Computed values

PET-OMAD-S (machine-learned potential) gives PdCuNiSn (space group F-43m) (at 5 GPa) a V/N of 13.7 Å3/atom.

DFT (PBEsol) gives HfTa2C3 (space group Cmcm) a V/N of 11.3 Å3/atom.

MACE-MPA-0 (machine-learned potential) gives W2MoO9 (space group Cmmm) (+2% biaxial strain in the (001) plane) a V/N of 16.2 Å3/atom.

SevenNet-0 (machine-learned potential) gives ordered SrZr0.5Ti0.5O3 (space group P4/mmm) a V/N of 13.5 Å3/atom.

MACE-MPA-0 (machine-learned potential) gives Ba2TiTaO6 (space group P4/mmm) a V/N of 13.8 Å3/atom.

MACE-MPA-0+D3(BJ) (machine-learned potential) gives HfTeO4 (space group Cmmm) a V/N of 13.5 Å3/atom.

PBE+D3(BJ) predicts that ordered AuGaS0.5Se1.5 (space group P3m1) has a V/N of 23.3 Å3/atom.

DFT (PBE) predicts that Co3NiAl4 (space group R3) has a V/N of 12.2 Å3/atom.

PBE+U predicts that Mg3Cr4O6F6 (space group I-43m) has a V/N of 14.0 Å3/atom.

PET-MAD-S 1.6 (machine-learned potential) gives ordered Hf0.5Zr0.5AsP (space group Pm) a V/N of 17.9 Å3/atom.

rev-vdW-DF2 gives SbCoO2S (space group Pmm2) (at 4.5 GPa) a V/N of 13.7 Å3/atom.

PBE+D3(BJ) predicts that Sn2CO2 (space group I-4m2) has a V/N of 14.5 Å3/atom.

PET-OMat-S (machine-learned potential) predicts that zinc-blende ZnS (-0.75% biaxial strain in the (110) plane) has a V/N of 20.0 Å3/atom. Measurements on unstrained ZnS (F-43m) find a volume of 20.51 Å³/atom (diffraction).

DFT (PBEsol) predicts that chromium phosphide (space group P63/mmc) (started as wurtzite) has a V/N of 15.0 Å3/atom. When CrP (Pnma) is measured, the volume is 12.47 Å³/atom (diffraction).

rigid-ion Morse (force field) predicts that ordered Mg0.5Zn0.5SnO3 (space group Pm) (+1.5% uniaxial strain along [010]) has a V/N of 11.7 Å3/atom.

MACE-MPA-0 (machine-learned potential) gives ordered Ca0.5Sr0.5TiO3 (space group P4/mmm) a V/N of 12.0 Å3/atom.

PET-OMat-S (machine-learned potential) gives rutile manganese(II) fluoride a V/N of 13.8 Å3/atom. Experiment gives it a volume of 13.10 Å³/atom (diffraction).

rigid-ion Morse (force field) predicts that monoclinic lithium zirconate (space group C2/c) (-0.5% biaxial strain in the (001) plane) has a V/N of 10.0 Å3/atom.

DFT (PBE) predicts that LiZn3B (space group P6/mmm) (at 6 GPa) has a V/N of 13.0 Å3/atom.

DFT (r2SCAN) predicts that B3 magnesium sulfide has a V/N of 22.7 Å3/atom. Measurements on MgS (Fm-3m) find a volume of 17.61 Å³/atom (diffraction).

PET-OMat-S (machine-learned potential) gives ordered CdTe0.25Se0.75 (space group P-43m) a V/N of 31.5 Å3/atom.

DFT (PBEsol) predicts that copper aluminum ditelluride (space group R3m) has a V/N of 27.0 Å3/atom.

PET-MAD-S 1.6 (machine-learned potential) gives LaYCuS4 (space group I4mm) (at 5 GPa) a V/N of 19.3 Å3/atom.

DFT (PBEsol) gives Bi3As5 (space group R3m) (at 1 GPa) a V/N of 25.6 Å3/atom.

DFT (PBE) gives HfPtSi2 (space group Pmc21) (-1.2% biaxial strain in the (010) plane) a V/N of 16.4 Å3/atom.

MACE-MPA-0+D3(BJ) (machine-learned potential) predicts that Ba2SrTi3O9 (space group P-3m1) has a V/N of 12.6 Å3/atom.

PBE+D3(BJ) gives TaMoS4 (space group P-6m2) (+2% biaxial strain in the (0001) plane) a V/N of 18.7 Å3/atom.

GFN1-xTB (tight binding) predicts that Ga3P2As (space group P3m1) has a V/N of 23.0 Å3/atom.

PET-OMat-S (machine-learned potential) gives Sn3C2Ge (space group Pm) a V/N of 20.3 Å3/atom.

DFT (PBE) gives LaYAl2O6 (space group I-42m) (-0.8% uniaxial strain along [100]) a V/N of 10.7 Å3/atom.

PET-MAD-S 1.6 (machine-learned potential) predicts that Ba2SrSeO6 (space group R-3) has a V/N of 14.7 Å3/atom.

DFT (LDA) gives ordered In0.75Ga0.25Se0.75S0.25 (space group P3m1) a V/N of 26.2 Å3/atom.